Computed values

Sc2AuAl [P4/mmm] by vdW-DF2 => lowest optical phonon frequency at Γ (imaginary shown as negative) 83.40 cm⁻¹
Al3CoAg2 [#123] by HSE (remark: without LO-TO splitting) => highest-frequency Γ mode without LO–TO splitting 377 cm⁻¹
Ga2MgSe2Te2 [#5], under biaxial strain of -1% in the (100) plane by BEEF-vdW => E_strained − E_unstrained 0.968 meV atom⁻¹, average in-plane stress (tensile positive) -0.472 GPa
PbSc2RuO6 [R3] by r²SCAN (remark: without LO-TO splitting) => highest-frequency Γ mode without LO–TO splitting 630 cm⁻¹
Zn3NCl2I [#6] by HSE (remark: doubtful: it includes the strain energy of another functional's geometry) => heat of formation -0.69 eV/atom
scheelite-type MoCaO4, +3% (110) biaxial strain, out-of-plane dimension fixed by r²SCAN => lowest optical phonon frequency at Γ (imaginary shown as negative) 109.3 cm⁻¹, relative permittivity ε_r (electronic contribution, averaged over directions) 3.587, long-wavelength index of refraction (isotropic average) 1.894; vs experimental value: unstrained MoCaO4 (powellite, tetragonal, I41/a): refractive index 1.974 (at 589 nm)
ZrWGe2 [#187] by GGA-PBEsol => avg. Fermi velocity v_F 4.195 10⁵ m/s, polycrystalline shear modulus in the Voigt-Reuss-Hill approximation 75.88 GPa, E_Hill 196.2 GPa, elastic tensor component C11 216.4 GPa, elastic tensor component C12 93.75 GPa, elastic tensor component C13 138.0 GPa
Ca2AlGaO5 [Cm] by HSE => calculated E_g 4.67 eV
Co7Al [Fm-3m], +1.5% uniaxial strain along [001] by GGA-PBEsol => DOS within ~0.2 eV of E_F 1.325 states/eV per atom, degree of spin polarisation around E_F -62.96 %, highest spin moment of any atom 1.489 μ_B, E_strained − E_unstrained 1.124 meV atom⁻¹, uniaxial stress (tension positive) 2.159 GPa
Lu2Cu2STe3 [#5] by r²SCAN (remark: without LO-TO splitting) => highest-frequency Γ mode without LO–TO splitting 362 cm⁻¹
Ga4InP4Sb [#160] by r2SCAN0 => calculated E_g 1.38 eV
PtV6Si [#200] by PET-OMAD-S (machine-learned potential) => heat of formation -0.50 eV/atom
RbCaSbI6 [P312], -0.75% biaxial strain in the (0001) plane by r²SCAN => lowest optical phonon frequency at Γ (imaginary shown as negative) 17.66 cm⁻¹
CaGaGeH [P3m1] by SevenNet-l3i5 (machine-learned potential) => mean atomic volume 18.0 A^3/atom; vs experimental value: volume 17.90 Å³/atom (diffraction)
LiY2Mg [#99] by LAK => heat of formation 0.01 eV/atom
MgTi2O4 [Fd-3m], +1% uniaxial strain along [001] by GFN1-xTB (tight binding) => DOS within ~0.4 eV of E_F 1.105 states/eV per atom, E_strained − E_unstrained 0.124 meV atom⁻¹, uniaxial stress (tension positive) 0.408 GPa